- niobium iron antimonide (NbFeSb) (#216), -2% equibiaxial strain in (001): MGGAC theoretical direct band gap 1.451 eV
- Ba2AuAs (barium gold arsenide) (#225), in the Ba2AuSb lattice: r²SCAN theoretical direct band gap 1.149 eV
- SnPb2O4 (P1): r²SCAN+rVV10 theoretical direct band gap 2.428 eV
- Ba3SrO4 (barium strontium oxide) (#221): r²SCAN+SOC theoretical direct band gap 2.407 eV
- CsLiZrF6 (cesium lithium zirconium fluoride) (#149): SCAN+rVV10 theoretical direct band gap 7.577 eV
- Rb2ZrCl4Br2 (#87): DD-RSH-CAM theoretical direct band gap 6.629 eV; vs measured: Rb2ZrCl4Br2 (alloy, Fm-3m): optical gap = 3.78 eV (optical band gap)
- CdIn4P4Se (#160), in the CdGa4P4Se lattice: HSE06 theoretical direct band gap 2.120 eV
- GaAl3As2Sb2 (#156): r²SCAN (remark: doubtful: the gap is so narrow that the bands may be crossed or inverted) theoretical direct band gap 0.102 eV